Formula & Space group & System & Method & Remark & Result & measured \\
\hline
CoPd & Fd-3m & - & PW91 & - & density of states within about 0.2 eV of the Fermi level 1.132 states/eV per atom; spin polarisation near the Fermi level -74.00 %; largest spin moment on one atom 1.892 μB & CoPd (alloy, Fm-3m): ordered moment 2 μB (for Co, neutron diffuse scattering) \\
HfO2 & Pca21 & (100) surface plane, 7.8 Å film & LDA & doubtful: it includes the strain energy of another functional's geometry & surface energy 1.92 J/m2 & - \\